Calculated properties

PBEsol predicts that MgCuO2 in #166 has an E_f of -1.6 eV atom⁻¹. PBEsol+D3(BJ) predicts that beta-GaTe has a cell volume per atom of 28 Å^3/atom. Experiment gives GaTe (C2/m) a volume of 29.94 Å³/atom (diffraction).